* Sr6CaBi2F10 [Cmmm]: r²SCAN formation energy from the elements -3.57 eV per atom
* Mo5Ir3 [Amm2]: r²SCAN formation energy from the elements -0.12 eV per atom
* coesite (SiO2): GGA-PBEsol formation energy from the elements -2.83 eV per atom [experiment: formation enthalpy -907.7 kJ/mol (298.15 K, lead borate solution calorimetry against quartz)]
* HgSbO3 [P4_12_12]: r²SCAN formation energy from the elements -1.17 eV per atom
* Ta2WMoN2 [P4mm]: r²SCAN formation energy from the elements -0.86 eV per atom
* MgAs2Te4 [R-3m]: HSE06+D3 formation energy from the elements -0.26 eV per atom
* NaLiPbSnBi6 [R3m]: r²SCAN+rVV10 formation energy from the elements -0.12 eV per atom
* Tm3O4F [R-3m]: r²SCAN formation energy from the elements -4.07 eV per atom